Computed values

Formula  Space group  Method  Bulk modulus [GPa]  observed
Ti4BN3  Pm-3m  GGA-PBEsol  271  -
Ca2SiO4  Fddd  MACE-MPA-0 (machine-learned potential)  96  Ca2SiO4 (P21/c): bulk modulus 103 GPa (powder)
intermetallic Ru3Rh2Pt  P3m1  SevenNet-l3i5 (machine-learned potential)  277  -
NaLiBe2P2 (sodium lithium beryllium phosphide)  P-3m1  GGA-PBEsol  55  -
Ag2HgPbSe2Te2  Fmm2  PET-OMAD-S (machine-learned potential)  43  -
Ga2Al3P3As2  Imm2  PET-OMat-S (machine-learned potential)  73  -
Sc3VP4  P3m1  HSE  116  -
intermetallic Rh2PtCu3  Amm2  GGA-PBEsol  223  -
K2TaBiO6 (potassium tantalum bismuth oxide)  Fm-3m  LDA  160  -
MoRu2Al  P4/mmm  PET-OMAD-S (machine-learned potential)  251  -
ordered LaSb0.5As0.5  R-3m  PET-OMAD-S (machine-learned potential)  64  -
CsVOBr2Cl2  C2  GGA-PBEsol  8  -